Simulation summary

Compound; Space group; System; Functional; Remark; Result; observed
CrIr2Ni9; P4/mmm; lattice fixed to that of CrFe2Ni9; PBEsol+DMFT; doubtful: a control may not isolate what it is meant to, or may not be quite as described; "long-time d-shell moment in the paramagnet (maximum over sites) 2.773 μ_B; largest instantaneous d-electron local moment 3.241 μ_B"; -
Ca2Ni2O5; P4/mmm; ε_biax = +1.2% in the (110) plane; r2SCAN meta-GGA; -; "DOS within ~0.2 eV of EF 0.426 states/eV per atom; strain energy per atom 2.906 meV/atom; mean in-plane stress σ∥ (positive = tensile) 3.494 GPa"; -
ordered Ge0.5Si0.5O2; P-42_1m; ε_biax = +0.8% in the (100) plane; HSE06@PBE; -; calculated lowest direct band-gap energy E_dir 4.804 eV; -
Ni2CuSn; P4/mmm; -; DFT (PBEsol); -; "elastic stiffness c13 145.6 GPa; elastic stiffness c33 231.5 GPa; elastic stiffness c44 88.13 GPa; Voigt-Reuss-Hill Poisson ratio ν_VRH 0.326; speed of sound (longitudinal, polycrystalline) 5.202 km/s; vt (polycrystal) 2.642 km/s"; -
ε-Cu3Sn; Pmmn; -; DFT (PBEsol); -; volume per atom 13.9 Å³ per atom; volume 14.05 Å³/atom (diffraction)
Fe2Co2Ni; R3m; -; DFT (PBEsol); -; "unit cell dimension a 2.465 angstrom; length of lattice vector c 30.53 angstrom; mass density 8.936 g/cm³; average nearest-neighbour interatomic distance 2.446 angstrom; minimum first-shell distance around Co 2.417 angstrom; maximum distance from Co to its first-shell neighbors 2.497 angstrom"; -
S2Sb2Sn2Te3; Cm; ε_biax = -3% in the (100) plane; DFT-LDA; -; mean in-plane stress σ∥ (positive = tensile) -3.803 GPa; -
GaHgVZn; Pmma; -; HSE06 hybrid DFT; -; calculated band-gap energy 0.00 eV; -
Al5As5InSb; P3m1; under 1 GPa; PBE0; -; calculated band-gap energy 1.93 eV; -
CuGaSTe; Cc; -; DSH; -; calculated lowest direct band-gap energy E_dir 1.991 eV; -
SbSc2Te; R-3m; -; RPA@r2SCAN; -; E_f -1.18 eV atom⁻¹; -
CoNi4Cu2; C2/m; -; HSE06 hybrid DFT; doubtful: the cell isn't fully relaxed; volume per atom 11.7 Å³ per atom; -
Ba2Li2S5U; C2/m; -; optB88-vdW+U+SOC; -; magnetic moment 0.16 μB/atom; -
Ni6Pd5Pt; Pmm2; -; EAM (force field); without LO-TO splitting; highest Γ-point phonon frequency 271 cm-1; -
CuNi2IO6; R3; -; DFT (PBEsol); -; "DOS within ~0.2 eV of EF 0.520 states/eV per atom; degree of spin polarisation around EF -57.68 %; largest single-site spin moment (m_max) 1.321 μ_B"; -
ordered Ba0.5Sr1.5Ca2Bi2S; Amm2; -; r2SCAN meta-GGA; -; "unit cell dimension a 7.424 angstrom; lattice parameter b 7.425 angstrom; length of lattice vector c 17.64 angstrom; mass density 4.988 g/cm³; average nearest-neighbour interatomic distance 2.984 angstrom"; -
CoNi5Pd2; Cmmm; -; PET-OMat-S (machine-learned potential); -; volume per atom 12.0 Å³ per atom; -
ordered Hf1.5Ti0.5N; Amm2; ε_biax = +0.5% in the (001) plane; r2SCAN meta-GGA; -; "maximum distance from Ti to its first-shell neighbors 2.116 angstrom; strain perpendicular to the (001) plane -0.289 %"; -
InRu2Y3; P4/mmm; ε_[100] = -1%, uniaxial; r2SCAN meta-GGA; -; calculated band-gap energy 0.00 eV; -
NbWCo10; P312; at 3 GPa; optPBE-vdW; -; "DOS within ~0.4 eV of EF 1.361 states/eV per atom; degree of spin polarisation around EF -31.65 %; largest single-site spin moment (m_max) 1.087 μ_B"; -
C4HClN2S2; P2_1/c; under 1 GPa; HSE06+D3(BJ); -; calculated band-gap energy 2.31 eV; -
SrRhCl6; R-3m; -; BEEF-vdW; -; "DOS within ~0.2 eV of EF 0.713 states/eV per atom; degree of spin polarisation around EF -85.41 %; largest single-site spin moment (m_max) 0.559 μ_B"; -
W3TiS8; P-6m2; -; r2SCAN+D3(BJ); -; DOS within ~0.4 eV of EF 0.141 states/eV per atom; -
CoPt2Cu2; P-3m1; -1.2% uniaxial strain along [0001]; DFT (PBEsol); -; "unit cell dimension a 2.673 angstrom; length of lattice vector c 10.39 angstrom; mass density 14.88 g/cm³; average nearest-neighbour interatomic distance 2.545 angstrom; minimum first-shell distance around Pt 2.589 angstrom; maximum distance from Pt to its first-shell neighbors 2.673 angstrom"; -
Fe7Pd9; I4/mmm; +1% equibiaxial strain in (110), other strain components zero; HSE06 hybrid DFT; not the ground state; magnetic moment 0.26 μB/atom; -
Pt2S3Se3Sn; P3m1; -2.4% equibiaxial strain in (0001), other strain components zero; r2SCAN+D3(BJ)-ATM; -; conduction-band effective mass 0.51 m₀; -
Nb5W; P4/mmm; -; HSE06 hybrid DFT; -; DOS within ~0.2 eV of EF 0.962 states/eV per atom; -
AlSc2Se; R3m; -; PET-MAD-S 1.6 (machine-learned potential); -; "elastic stiffness c44 55.85 GPa; Voigt-Reuss-Hill Poisson ratio ν_VRH 0.266; speed of sound (longitudinal, polycrystalline) 5.838 km/s; vt (polycrystal) 3.298 km/s; Debye temperature ΘD from the average sound velocity 392.8 K"; -
ordered FeSn0.5Si0.5; P4/mmm; lattice fixed to that of Fe2GaSi; WC; -; "DOS within ~0.2 eV of EF 0.359 states/eV per atom; average band velocity magnitude at EF 3.045 10⁵ m/s"; -
rutile magnesium fluoride; P4_2/mnm; ε_biax = -2% in the (001) plane; DFT (PBEsol); -; volume per atom 10.6 Å³ per atom; unstrained MgF2 (P42/mnm): volume 10.88 Å³/atom (diffraction)
Ge11Pb; C222; -; MVS; -; calculated lowest direct band-gap energy E_dir 0.772 eV; -
MoO4Pd; P2/c; -; mTASK; -; calculated band-gap energy 0.00 eV; -